* HfGe$_{2}$NbO$_{8}$ in C222, no. 21: DFT-PBE density of states N(E) averaged over approximately E$_{F}$ ± 0.4 eV 0.241 states/eV per atom
* Ga$_{3}$AlP$_{4}$ in P3m1, no. 156, uniaxially strained by +2% along [0001], zero transverse strain: DFT-PBEsol calculated E$_{gap}$ 1.26 eV
* W$_{3}$MoSe$_{2}$Te$_{6}$ in Pm, no. 6: rev-vdW-DF2 density of states N(E) averaged over approximately E$_{F}$ ± 0.4 eV 0.287 states/eV per atom
* HfTa$_{2}$NbN$_{4}$ in P-6m2, no. 187: DFT-r2SCAN density of states N(E) averaged over approximately E$_{F}$ ± 0.2 eV 0.197 states/eV per atom
* InGaAlN$_{3}$ in I4mm, no. 107: SevenNet-0 (machine-learned potential) compression modulus 165 GPa
* InGaAlAs$_{3}$ in Fdd2, no. 43: DFT-PBEsol calculated E$_{gap}$ 0.52 eV
* WNi in P4/mmm, no. 123, (001)-plane biaxial strain: -1.6%: CHGNet 0.3.0 (machine-learned potential) total energy per atom referenced to zero strain 4.136 meV per atom, direction-averaged in-plane stress σ$_{ip}$ (positive for tension) -3.154 GPa
* PbSnZr$_{2}$O$_{6}$ in P4/mmm, no. 123: MACE-MPA-0 (machine-learned potential) V/N 14.8 Å³/atom
* Sc2Ge2S5 in P-3m1: rev-vdW-DF2 calculated direct band gap 0.944 eV
* 1T-SnSe2 in P-3m1: PBE+rVV10L V/N 26.7 Å³/atom [experiment: volume = 25.64 Å³/atom (diffraction)]
* HfMoN$_{2}$ in P-3m1, no. 164, (11-20)-plane biaxial strain: -0.8%: SevenNet-l3i5 (machine-learned potential) V/N 11.2 Å³/atom
* Ga2AlPAs2 in I-4m2: PBEsol+D3(BJ) heat of formation -0.32 eV per atom
* In2AlSb3 in P3m1: DFT-PBEsol heat of formation -0.07 eV per atom
* FePt$_{2}$Ni$_{9}$ in Cmmm, no. 65, (001)-plane biaxial strain: +4.5%: DFT-PBE maximum first-shell bond length around iron 2.680 angstrom, ε$_{⊥}$ (normal to the (001) plane) -5.811 %
* costibite CoSbS in Pmn2$_{1}$, no. 31, under 7.5 GPa: LDA (VWN) density of states N(E) averaged over approximately E$_{F}$ ± 0.2 eV 0.174 states/eV per atom
* Mg$_{2}$AsI in R3m, no. 160: vdW-DF compression modulus 23 GPa
* Pb$_{2}$CuHgO$_{4}$ in P4/mmm, no. 123: DFT-r2SCAN heat of formation -0.82 eV per atom
* MgScYO$_{4}$ in Aem2, no. 39: DFT-PBE maximum first-shell bond length around oxygen 2.232 angstrom
* Hf$_{2}$ZrSiO$_{8}$ in I-4m2, no. 119, ε$_{biax}$ = +1.5% in the (001) plane, all other strains zero: DFT-PBEsol effective mass of electrons 0.58 m0
* Pb$_{2}$ZrTiO$_{6}$ in R3m, no. 160: DFT-PBEsol (remark: without LO-TO splitting) ω$_{max}$(Γ) 796 cm^-1
* Mg$_{3}$CdZn$_{2}$O$_{6}$ in P3m1, no. 156: DFT-r2SCAN effective mass of electrons 0.33 m0
* Li$_{3}$AgCl$_{3}$Br in I4mm, no. 107, +1% uniaxial deformation along [110]: DFT-PBE calculated E$_{gap}$ 2.29 eV
* scheelite HfGeO$_{4}$: SevenNet-l3i5 (machine-learned potential) V/N 10.6 Å³/atom [experiment: volume = 10.34 Å³/atom (diffraction)]
* AuPdZn$_{2}$ in Fm-3m, no. 225: DFT-PBEsol V/N 14.5 Å³/atom